DFT results

formula; space group; system; functional; result; measured
Ni₂SrO₄; P1̄; start: r²SCAN; spin-polarised G₀W₀@r²SCAN; energy of the lowest unoccupied d state above the CBM (G0W0 from r2SCAN) 0.00 eV; -
PdV₄; I4/m; -; r²SCAN+rVV10; average volume per atom 13.4 Å3/atom; -
NiAs₂S₄; C2/m; -; r²SCAN+rVV10; average volume per atom 20.2 Å3/atom; -
Fe3IrCd; P2/m; -; DFT (r2SCAN); enthalpy of formation 0.05 eV per atom; -
RhMnBiSe₄; C2/m; -; r²SCAN+rVV10; enthalpy of formation -0.56 eV per atom; -
Mg₃NiFe₂O₁₀B₂; Pbam; -; r²SCAN+U; enthalpy of formation -2.42 eV per atom; -
ScSiO₃; Fd3̄m; -; DFT (r2SCAN); average volume per atom 9.8 Å3/atom; -
NiMgLa₂O₅; P2₁/m; -; r²SCAN+U; average volume per atom 13.6 Å3/atom; -
W₃V₄Ti; P4̄m2; -; DFT (r2SCAN); theoretical Eg 0.00 eV; -
ScVO3; Pnma; -; r²SCANh; theoretical Eg 1.89 eV; -
Sc2TiSnO6; R-3; -; r²SCAN+rVV10; "mass per unit volume 4.30 g/cm³; energy relative to competing phases 31 meV atom⁻¹; cohesive energy per atom 6.62 eV per atom"; -
SnZnNa₂; P6₃/mmc; -; r²SCAN+rVV10; incompressibility 30 GPa; -
Cu₂SrF₆; C2/m; -; DFT (r2SCAN); "maximum magnetic moment on an individual atom 0.77 μ_B; μ_0M_s 0.00 T; energy gain of the FM state over the most stable alternative spin configuration -4 meV per magnetic atom"; -
WAlO₄; P1̄; -; r²SCAN+U; total magnetic moment per atom 0.00 μB per atom; -
Ta₄N; C2/m; -; PET-MAD, harmonic, on a structure that the potential relaxed and DFT didn't; "lowest Γ-point optical phonon frequency from a machine-learned potential (negative if imaginary) 101 cm-1; maximum phonon frequency at Γ from a machine-learned interatomic potential (no NAC) 671 cm-1; phonon ω_min over cell-doubling q (ML potential, < 0 if imaginary) 61 cm-1; largest imaginary phonon frequency from a machine-learning potential (given as negative, 0 if none) 0 cm-1; phonon ω_max (MLIP) 683 cm-1; average vibrational frequency calculated with a machine-learned force field 217 cm-1"; -
Mn₃CuF₈; P1; -; r²SCAN+U; "mass per unit volume 4.54 g/cm³; energy relative to competing phases 20 meV atom⁻¹"; -
K₅RbSi₆B₁₈; P3m1; -; DFT (r2SCAN); average volume per atom 13.1 Å3/atom; -
Zr₃LaN₅; Cmcm; -; PET-MAD, harmonic, on a structure that the potential relaxed and DFT didn't; "lowest Γ-point optical phonon frequency from a machine-learned potential (negative if imaginary) 71 cm-1; maximum phonon frequency at Γ from a machine-learned interatomic potential (no NAC) 712 cm-1; phonon ω_min over cell-doubling q (ML potential, < 0 if imaginary) 44 cm-1; largest imaginary phonon frequency from a machine-learning potential (given as negative, 0 if none) 0 cm-1; phonon ω_max (MLIP) 723 cm-1; average vibrational frequency calculated with a machine-learned force field 331 cm-1"; -
Rb2LaF5; Pnma; -; PBE0; enthalpy of formation -3.61 eV per atom; -
RuTaO5; P4/nmm; -; r²SCAN+rVV10; average volume per atom 14.4 Å3/atom; -
VYO₃; P6₃mc; -; r²SCAN+U; theoretical Eg 0.88 eV; VYO3 (orthorhombic perovskite, G-type spin and C-type orbital order, Pnma): band gap = 1.5 eV (single crystal, 10 K, reflectivity with Kramers-Kronig analysis)
alpha-Al₂O₃; R3̄c; (101̄7)-oriented surface; r²SCAN+rVV10; E_surf 2.44 J/m2; Al2O3 (R-3c): mean surface energy = 1 J/m² (from equilibrium with liquid nickel, sessile drop)
IrInO; P1; -; DFT (r2SCAN); enthalpy of formation -1.00 eV per atom; -
GaSi₅; P6̄m2; -; DFT (r2SCAN); enthalpy of formation 0.27 eV per atom; -
NiCo₈Ge; Cmmm; -; DFT (r2SCAN); average volume per atom 11.0 Å3/atom; -
Ir₇Co; Fm3̄m; (110)-oriented surface; DFT (r2SCAN); E_surf 2.92 J/m2; -
Bi₄Sn₂Cu₂Sr; Cmmm; -; DFT (r2SCAN); total magnetic moment per atom 0.00 μB per atom; -
Nb2Si; I4/mcm; -; linear response in r²SCAN; r2SCAN electron-phonon coupling strength 0.40; -
BP; P6₃mc; -; hybrid DFT (HSE06); "HSE06 bulk modulus 174 GPa; HSE06 shear modulus G 175 GPa; Young's modulus calculated with HSE06 394 GPa"; BP (F-43m): bulk modulus = 172 GPa, shear modulus = 136 GPa, Young's modulus = 324 GPa
In₃Sc₃N₂O₂F₂₀; P1; -; DFT (r2SCAN); "mass per unit volume 3.44 g/cm³; energy relative to competing phases -3 meV atom⁻¹; cohesive energy per atom 4.66 eV per atom"; -
Zn₁₁P₆S₂; I4̄3m; -; hybrid DFT (HSE06); theoretical Eg 1.58 eV; -
SrTe; Cmcm; -; r²SCAN+rVV10; enthalpy of formation -1.89 eV per atom; -